With PBE+D3(BJ), we obtain for a defect stannite zinc indium selenide(1 0 1) slab in I-42m (film 5.2 angstroms in thickness) a calculated smallest direct gap of 1.636 eV. Measurements on ZnIn2Se4 (I-42m) find a band gap of 1.82 eV (film, 293 K, optical absorption).